{"compound": "In₄HgTe₃", "space_group": "Pmmm, No. 47", "method": "HSE06", "calculated electronic band gap [eV]": 0.00}
{"compound": "SO₃", "space_group": "P2₁/c, No. 14", "system": "biaxial ε_∥ = +2%, (001) plane", "method": "r²SCAN+D3(BJ)", "average volume per atom [Å^3/atom]": 13.0, "experiment": "unstrained SO3 (P21/c): volume 13.78 Å³/atom (diffraction)"}
{"compound": "VPd4Au3", "space_group": "Fmmm", "system": "-2% biaxial strain in the (001) plane", "method": "r2SCAN", "longest V–X distance (X = first-shell neighbor) [Å]": 2.789}
{"compound": "MnFe₃Si₄", "space_group": "R3, No. 146", "method": "v2-sregTM", "average DOS within approximately ±0.2 eV of the Fermi level [states/eV per atom]": 0.497, "spin polarization around the Fermi energy [%]": -62.98, "maximum local spin moment [μ_B]": 0.842}